Calculations on IrCdIn (#47) with r2SCAN+rVV10 yield an incompressibility of 125 GPa.
Calculations on C-type iron(III) metaphosphate with r2SCAN+U yield an average volume per atom of 12.3 Å^3/atom. In the lab, it shows a volume of 12.08 Å³/atom (diffraction).
With r²SCAN, we obtain for CaSn8 (#194) a mass density of 5.30 g/cm³, a cohesive energy (E_coh) of 3.23 eV/atom and a total DOS at the Fermi energy of 0.145 per eV per atom.
With PBEsol+DMFT at 600 K, we obtain for MnHf2MoN2 (#99) (double counting: following, bands: pbesol, kelvin: 600) a share of the density of states projected onto magnetic ions at the poorer gap edge in dynamical mean-field theory (0 if there is no gap or a wide band sets it) of 0.00 %.
Calculations on RbSc3In3(NO2)F20 (Pm) (start: r²SCAN) with G0W0 from r2SCAN yield a min. Eg^dir (G0W0, r2SCAN start) of 7.97 eV and an energy difference between the lowest direct and fundamental quasiparticle gaps (G₀W₀, r²SCAN starting point) of 0.00 eV.
Calculations on TiCrGe (#189) with r²SCAN yield an energy above the convex hull of competing phases of 8 meV atom⁻¹ and a total DOS at the Fermi energy of 0.42 per eV per atom.
With r²SCAN, we obtain for yttrium nickelate (#62) a mass density of 6.19 g/cm³, an energy above the convex hull of competing phases of -50 meV atom⁻¹, a cohesive energy (E_coh) of 5.98 eV/atom and a total DOS at the Fermi energy of 0.11 per eV per atom.
With r2SCAN+rVV10, we obtain for NiSi2S5 (Cmcm) a mass density of 2.85 g/cm³, an energy above the convex hull of competing phases of 57 meV atom⁻¹ and a cohesive energy (E_coh) of 4.38 eV/atom.
Calculations on GaGe3Sb (#74) with r2SCAN+rVV10 yield an average volume per atom of 25.1 Å^3/atom.
Calculations on FeAsTe (#14) with the RPA on formation and cohesion (on r2SCAN's orbitals) (remark: from grey As) yield a RPA formation energy of -0.29 eV/atom.
Calculations on La2CuMnO6 (P-1) with r2SCAN+U yield a formation energy per atom of -2.71 eV/atom.
Calculations on SrBiCdFeO6 (P21) (gap: HSE06, wavelength: 589, thickness: 500) with an independent-particle absorption spectrum (r2SCAN+U, shifted to HSE06's gap) yield a theoretical blueshift of the optical absorption onset from the electronic band gap of 0.57 eV, a 589 nm refractive index of 2.58 and a Δn(589 nm) of 0.106.